DFT results

PtPBr (P3m1), S substituting for Br, 1 in 9 by PBE+D3(BJ) → lattice parameter along the a axis 3.536 angstrom, c 5.574 angstrom, average distance from the dopant site to its 3 nearest neighbors 2.424 angstrom, volume change per atom -4.411 %
VCoNiSi3 (No. 160), vanadium-site Ta (Ta_V), 1 in every 4 substituted by SevenNet-0 (machine-learned potential) → substitutional energy -0.18 eV
Gd2O3, (0001)-oriented film, around 12 angstroms thick, outermost oxygen swapped out for sulfur by DFT-PBEsol → maximum spin magnetic moment on a single atom 6.856 μB
Rb2Sn2O3 (No. 166) by DFT-PBE → lattice parameter along the a axis 6.242 angstrom, c 15.36 angstrom [expt.: a = 6.086, c = 15.101 Å (diffraction)]
ZrSnSe4 (C2/m), sheet, 2 layers by PBE+D3(BJ) → cleaving energy 0.41 J/m^2
BiVC2, sheet by DFT-PBEsol (remark: doubtful) → electron affinity (EA) 5.19 eV
(11-20) Cd2AsCl surface (No. 156), 8.9 Å thick film by DFT-PBE → electron affinity (EA) 4.41 eV
(001) TaB surface (No. 225), 13.8 Å thick film by DFT-PBE → mean density of states in a window of roughly ±0.2 eV centred on E_F 0.175 states/eV per atom
(100) NaBiSSe surface (No. 31), 4.2 Å thick film by PBE0@PBE → calculated smallest direct gap 2.859 eV
ScPt3, (111)-oriented film, thickness t ≈ 9 Å by DFT (LDA) → mean density of states in a window of roughly ±0.2 eV centred on E_F 0.972 states/eV per atom
1T-SnSe2 (P-3m1), sheet, 5 layers by HSEsol → calculated smallest direct gap 1.429 eV [expt.: bulk SnSe2 (CdI2 type, P-3m1): smallest direct gap = 1.62 eV (single crystal, 300 K, forbidden direct transitions, optical absorption edge)]
(001) MoCrSi2 surface (No. 4), 9.4 Å thick film by DFT-PBEsol (remark: doubtful) → mean density of states in a window of roughly ±0.2 eV centred on E_F 0.786 states/eV per atom, maximum spin magnetic moment on a single atom 1.469 μB
NaTlGa2Te4 (No. 97) by DFT-PBEsol → CBM effective mass 0.18 m₀
Ti2Si2N4SO (Cm) by DFT-PBE → cell volume per atom 13.5 Å³/atom
As2STe2 (No. 8) by DFT-PBEsol → shortest interatomic distance 2.273 angstrom
Ag2CuAl3 (No. 156), Al-site Ga (GaAl) (next to 3 Ag and 9 Al), 1 in every 12 substituted by DFT-PBE → lattice parameter along the a axis 2.913 angstrom, c 13.09 angstrom, average distance from the dopant site to its 12 nearest neighbors 2.863 angstrom, volume change per atom 0.240 %